Task: estimate the LDA result for orthorhombic Ca₂AgAuCu₂Si₄ (space group C222).
Answer: theoretical band gap Eg 0.00 eV

Task: estimate the HISS result for tetragonal Ca₄AlAs (calcium aluminum arsenide) (space group P4/mmm).
Answer: theoretical band gap Eg 0.00 eV

Q: What does HSE give for orthorhombic TiMoGe (titanium molybdenum germanide) (space group Pmm2) (constrained to the TiNbGe lattice)?
A: The theoretical band gap Eg is 0.00 eV.

Task: estimate the r2SCAN+rVV10 result for hexagonal AgRhO₂ (silver rhodium oxide) (space group P6₃/mmc) (constrained to the AuRhO₂ lattice).
Answer: theoretical band gap Eg 0.89 eV
Measurements on unstrained AgRhO2 (R-3m) find a band gap of 1.7 eV (powder, diffuse reflectance).

Q: What does HSE give for hexagonal Zr-Sn compound Zr₃Sn (space group P6₃/mmc)?
A: The theoretical band gap Eg is 0.00 eV.
In experiments on Zr3Sn (A15, Pm-3n), the band gap is 0 eV (a metal, no gap).

Task: estimate the r2SCAN0 result for orthorhombic BaPb₂F₆ (barium lead fluoride) (space group Immm) (under an applied pressure of 2.5 GPa).
Answer: theoretical band gap Eg 6.75 eV

Task: estimate the HSE result for tetragonal Ac₃O₄Br (space group P4/mmm).
Answer: theoretical band gap Eg 3.51 eV

Q: What does r2SCAN0 give for 8H-SiC (space group P6₃mc) (uniaxial [11̄00] strain of +1.5%)?
A: The theoretical band gap Eg is 3.51 eV.
Measurements on unstrained SiC (8-layer polytype, P63mc) find a band gap of 2.8 eV (optical).

Q: What does r2SCAN+D3(BJ) give for Li3SeF (space group Pm-3m)?
A: The theoretical band gap Eg is 4.80 eV.

Task: estimate the LDA result for B2 PdCu (space group Pm3̄m) (under an applied pressure of 8 GPa).
Answer: theoretical band gap Eg 0.00 eV
In experiments on PdCu (Pm-3m) at ambient pressure, the band gap is 0 eV (metallic, no gap).

Task: estimate the GGA-PBEsol result for WTi2C3 (space group Cm).
Answer: theoretical band gap Eg 0.00 eV

Task: estimate the HISS result for tetragonal Ti₃NbC₂N₂ (space group P4mm) (constrained to the Ti₃VC₂N₂ lattice).
Answer: theoretical band gap Eg 0.00 eV

Q: What does optB86b-vdW give for foordite (SnNb₂O₆) ((001) biaxial strain, ε∥ = -4.5%, ε⊥ = 0)?
A: The theoretical band gap Eg is 1.45 eV.
Experiment gives unstrained SnNb2O6 (C2/c) an optical gap of 2.33 eV (roughly, with about 2.45 eV in most powders from a flux, at an unstated temperature, by diffuse reflectance).

Task: estimate the AM05 result for monoclinic HfMo₂O₈ (space group C2/c) (uniaxial [100] strain of -1.5%).
Answer: theoretical band gap Eg 2.98 eV

Task: estimate the HISS result for rhombohedral Hg₃ZnSTe₃ (space group R3m).
Answer: theoretical band gap Eg 0.83 eV

Q: What does HSE give for Si5CGe4 (space group R3m) (-2% uniaxial strain along [0001])?
A: The theoretical band gap Eg is 0.00 eV.

Task: estimate the r²SCAN result for Ti2Au2Cu2InAl (space group P-4m2).
Answer: theoretical band gap Eg 0.00 eV

Task: estimate the HSE12s result for tetragonal TiRu₃C₂N₂ (space group I4/mmm).
Answer: theoretical band gap Eg 0.00 eV

Q: What does mBEEF give for hexagonal Zr-Pd-Ga compound ZrPd₂Ga (space group P6₃/mmc)?
A: The theoretical band gap Eg is 0.00 eV.

Task: estimate the r2SCAN+rVV10 result for orthorhombic GeS (space group Pnma).
Answer: theoretical band gap Eg 1.29 eV
Experimentally, it has a band gap of 1.6 eV.

Task: estimate the HSE06+D3(BJ) result for orthorhombic CuGeO₃ (space group Pmma) (uniaxial [010] strain of -1.5%) (remark: not the ground state).
Answer: theoretical band gap Eg 3.41 eV
In the lab, unstrained CuGeO3 (Pmma) shows an optical gap of 3.5 eV (roughly, at an unstated temperature, from the absorption edge).

Task: estimate the ωB97X result for trigonal NaLiMgS₂ (sodium lithium magnesium sulfide) (space group P3m1).
Answer: theoretical band gap Eg 8.86 eV

Q: What does r²SCAN give for tetragonal Ba-Pt-Ga compound BaPt₂Ga₂ (space group I4/mmm)?
A: The theoretical band gap Eg is 0.00 eV.

Task: estimate the HSE result for tetragonal TiAuSi₂ (titanium gold silicide) (space group P4/mmm).
Answer: theoretical band gap Eg 0.00 eV